Computed values

| crystal | space group | system | functional | remark | computed band gap [eV] | experimental value |
|---|---|---|---|---|---|---|
| vanadium tungsten nitride (V₂W₃N₅) | No. 187 | - | optB88-vdW | - | 0.00 | - |
| scandium aluminum nitride (ScAlN₂) | No. 141 | - | hybrid DFT (HSE06) | - | 2.09 | - |
| MgWRu2 | P4/mmm | - | MS-PBEl | - | 0.00 | - |
| InAl₃As₂Sb₂ | No. 160 | at a pressure of 3 GPa | DFT (r2SCAN) | - | 1.01 | - |
| Cd₃ZnSe₃Te | No. 6 | -0.8% isotropic strain within the (010) plane | EV93 | - | 1.35 | - |
| Ag₂CdHfSe₂Te₂ | No. 42 | - | r2SCAN+rVV10 | - | 0.93 | - |
| BaAgZn2 | Fm-3m | - | MN15-L | - | 0.00 | - |
| Pb₄CGe₃ | No. 115 | -3% isotropic strain within the (001) plane | DFT (LDA) | - | 0.00 | - |
| Ga₂TaAsO₈ | No. 65 | under biaxial strain of -3.6% in the (010) plane, other dimensions fixed | DFT (PBEsol) | - | 1.61 | - |
| Au4Al | I4/m | - | DFT (r2SCAN) | - | 0.00 | Au4Al (cubic): band gap 0 eV (metallic, no gap) |
| rhombohedral LaFeO₃ | - | +1.2% isotropic strain within the (0001) plane | hybrid DFT (HSE06) | doubtful | 1.94 | - |
| YRhPb intermetallic | No. 129 | - | hybrid DFT (HSE06) | - | 0.00 | - |
| TiMo3S2Se6 | P3m1 | -1.5% biaxial strain in the (0001) plane | r2SCAN+rVV10 | - | 0.00 | - |
| TaNb2TiC4 | P3m1 | - | hybrid DFT (HSE06) | - | 0.00 | - |
| tetragonal scheelite BiVO4 | I41/a | +1% biaxial strain in the (001) plane | GW (G0W0@PBEsol) | - | 3.55 | - |
| platinum telluride (PtTe₂) | No. 58 | - | optB86b-vdW | - | 0.00 | PtTe2 (1T monolayer, P-3m1): band gap 0.51 eV (monolayer, film, scanning tunneling spectroscopy) |
| Hg5S4Se | Cm | - | hybrid DFT (HSE06) | - | 0.20 | - |
| CuHg2BS4 | I-4 | -0.75% uniaxial strain along [100] | HSE12s | - | 1.42 | - |
| B19 TiAu martensite | - | -3% isotropic strain within the (100) plane | hybrid DFT (HSE06) | - | 0.00 | - |
| zirconium niobium carbide (ZrNb₂C) | No. 65 | - | SG4 | - | 0.00 | - |
| Ga₃BP₄ | No. 115 | +2.25% isotropic strain within the (001) plane | GW (G0W0@HSE06) | - | 1.63 | - |
| tin silicide (SnSi₂) | No. 141 | under biaxial strain of -2.25% in the (001) plane, other dimensions fixed | hybrid DFT (HSE06) | - | 0.64 | - |
| baddeleyite (ZrO₂) | - | - | hybrid DFT (HSE06) | - | 5.23 | band gap 5.83 eV (monoclinic, direct) |
| zirconium niobium nitride (Zr₃NbN₄) | No. 139 | - | DFT (r2SCAN) | - | 0.00 | - |